Calculations on a (100)-oriented surface of tetragonal rubidium manganese selenide (RbMnSe2) (I-4m2, No. 119) (7.9 Å thick film) with DFT-LDA yield a work function of 4.32 eV. Calculations on monoclinic Sc5SbSe5(100) (C2/m, No. 12) (17.3 Å thick film) with HSE06 hybrid DFT (remark: doubtful) yield a work function of 3.63 eV. With DFT-LDA, we obtain for a two-dimensional structure of orthorhombic tantalum diselenide (Cmce, No. 64) (3 monolayers) a work function of 5.71 eV. When TaSe2 (P63/mmc) is measured, the work function is 5.5 eV (film, 4 layers, in-situ ultraviolet photoemission). Calculations on the (010) surface of CoGa2 (Fddd) (8.7 Å film) with DFT (PBEsol) yield a work function of 4.61 eV. With DFT-LDA, we obtain for a thin (100)-oriented layer of intermetallic Nb3W4Mo4 (roughly 14 angstroms thick, using the ordered phase's crystallographic axes, outermost tungsten atoms replaced by tantalum) a work function of 4.14 eV. With TASK, we obtain for a (110) film of CV2 (about 7 Å thick, with Ti for the outermost V) a work function of 2.09 eV. With DFT (PBEsol), we obtain for the (110) surface of La2AgCu (P4/mmm) (5.2 Å film) a work function of 2.74 eV. Calculations on tetragonal intermetallic CaLa2Pt2(101) (P4/mbm, No. 127) (14.4 Å thick film) with r2SCAN meta-GGA yield a work function of 2.80 eV. With r2SCAN meta-GGA, we obtain for the (10-10) surface of MgPtSn (P-62m) (10.7 Å film) a work function of 4.48 eV. Calculations on a two-dimensional structure of monoclinic vanadium molybdenum niobium sulfide (VMoNbS6) (Cm, No. 8) (2 monolayers) with optB88-vdW (remark: doubtful) yield a work function of 6.08 eV. Calculations on a thin (10-10)-oriented layer of intermetallic TiPdIn (~8 Å thick, outermost In replaced by Ga) with optB88-vdW yield a work function of 5.02 eV. Calculations on cubic intermetallic TaRuFeAl(110) (F-43m, No. 216) (8.5 Å thick film) with r2SCAN meta-GGA yield a work function of 4.76 eV. With HSE06 hybrid DFT, we obtain for orthorhombic intermetallic Pd2In(010) (Pnma, No. 62) (10.4 Å thick film) a work function of 4.44 eV. With vdW-DF, we obtain for orthorhombic YAsSe(010) (Pnma, No. 62) (9.6 Å thick film) a work function of 4.61 eV. Calculations on monoclinic intermetallic AuAg3(010) (C2/m, No. 12) (4.3 Å thick film) with r²SCAN+D3(BJ) (remark: doubtful) yield a work function of 4.51 eV. Calculations on a thin (10-10)-oriented layer of intermetallic MgIr2Sn2 (roughly 12 angstroms thick, using the ordered phase's crystallographic axes, outermost iridium atoms replaced by cobalt) with DFT (PBEsol) yield a work function of 4.44 eV.